First-principles data

tetragonal RbSn2Br5 (space group I4/mcm) by PBE+D3 => V/N 31.8 A^3/atom
chalcopyrite CuGaTe2 (space group I-42d), lattice parameters and atomic positions from r2SCAN+rVV10 by AFQMC (remark: in a supercell of 8 atoms, carried to the infinite crystal by the RPA) => V/N 27.1 A^3/atom
trigonal SrCd2Sb2 (space group P-3m1) by BEEF-vdW => V/N 32.3 A^3/atom [experimental value: volume = 30.04 Å³/atom (diffraction)]
rock-salt MgO by DFT (r2SCAN) => V/N 9.2 A^3/atom [experimental value: volume = 9.33 Å³/atom (diffraction)]
zinc-blende InAs (space group F-43m) by LAK => V/N 30.0 A^3/atom [experimental value: volume = 27.79 Å³/atom (diffraction)]
cubic LaIr2 (space group Fd-3m) by rVV10 => V/N 20.0 A^3/atom [experimental value: volume = 18.92 Å³/atom (diffraction)]
tetragonal V5Ge3 (space group I4/mcm) by r2SCANh => V/N 14.1 A^3/atom [experimental value: V5Ge3 (P63/mcm): volume = 14.23 Å³/atom (diffraction)]
tellurobismuthite (Bi2Te3) by HSE06+D3 => V/N 32.4 A^3/atom [experimental value: volume = 33.87 Å³/atom (diffraction)]